Simulation summary

compound, symmetry, case, method, remark, result, experiment
PbTi2O6, C2/m, -, r²SCAN+rVV10, -, average volume per atom 11.9 Å³ per atom, -
GdV2O4, I41/amd, -, r²SCAN+rVV10, -, average volume per atom 11.3 Å³ per atom, -
PbPtTe, P213, -, r²SCAN+rVV10, -, G-modulus 44 GPa; Young's modulus (Y) 116 GPa, -
α-sodium ferrite, -, (10-14) face, r²SCAN+U, -, E_ads(H) on an anion -0.36 eV, -
Heusler Ru2TaGa, Fm-3m, -, r2SCAN meta-GGA, -, enthalpy of formation -0.66 eV/atom, -
La2Te5, Cmcm, (010) face, r²SCAN+D4, -, surface energy 0.14 J m⁻², -
Y2OS2, P21/c, -, r2SCAN meta-GGA, -, enthalpy of formation -2.95 eV/atom, -
tin monoxide, Pmn21, Li_Sn defect, a hydrogen-like model (on r²SCAN+rVV10's band mass), a hydrogen-like estimate, acceptor level above the VBM 0.07 eV; energy separation between the deepest defect level and the nearest band edge 0.07 eV, -
Ag2BeSnTe4, I-4, -, r2SCAN meta-GGA, -, ε∞ (r2SCAN) 10.82, -
NaSrFe4As4, Cmmm, -, r2SCAN meta-GGA, -, bulk modulus 52 GPa, -
SrPd2Al, Pmmn, -, r2SCAN meta-GGA, -, volumetric mass density 6.15 g/cm³; ΔE vs. competing phases 9 meV/atom; atomisation energy per atom 4.18 eV/atom; electronic DOS g(EF) 0.32 per eV per atom, -
La2Si3O9, P63/m, (11-21) face, r2SCAN meta-GGA, -, surface energy 1.01 J m⁻², -
monoclinic lanthanum tantalate, -, -, HSE06 hybrid DFT, -, calculated smallest direct gap 5.23 eV; calculated band gap in the presence of spin-orbit coupling 5.07 eV; volumetric mass density 7.79 g/cm³; ΔE vs. competing phases -54 meV/atom, -
Ti2Mo4Si5, Ibam, -, r2SCAN meta-GGA, -, bulk modulus 212 GPa, -
Ta6OsPt, Pm-3, -, r2SCAN meta-GGA, -, volumetric mass density 17.88 g/cm³; ΔE vs. competing phases -24 meV/atom; atomisation energy per atom 8.13 eV/atom; electronic DOS g(EF) 0.36 per eV per atom, -
B2 LaIn, -, (110) face, RPBE, "on (110), next to In and La", "E_ads(dissociated H2, adjacent fragments, RPBE) -0.62 eV", -
Hf6Co16Ge7, Fm-3m, -, r²SCAN+rVV10, -, average volume per atom 13.0 Å³ per atom, -
potassium metathioborate, R-3c, -, DD-RSH-CAM, -, calculated DD-RSH-CAM band gap 5.09 eV, -
Hf24MnSi15, Imm2, -, r2SCAN meta-GGA, -, bulk modulus 147 GPa, -
CePd5Al2, I4/mmm, -, r2SCAN meta-GGA, the magnetic order is undecided, total magnetic moment per atom 0.00 μB per atom, "saturation moment per atom 0.25 μB (tetragonal ZrNi2Al5-type, single crystal, in a saturating field, 0.3 K, capacitive Faraday magnetometry)"
La3PI3, I4132, (310) face, r2SCAN meta-GGA, -, WF 2.72 eV, -
BaSc2O4, C2/c, -, r2SCAN meta-GGA, -, bulk modulus 129 GPa, -
Sr5Sn2As6, Pbam, (100) face, r2SCAN meta-GGA, -, E_vac − E_VBM 2.98 eV, -
Zn7PdHf8F48, R-3, -, PBE0, -, volumetric mass density 4.62 g/cm³; ΔE vs. competing phases 2 meV/atom, -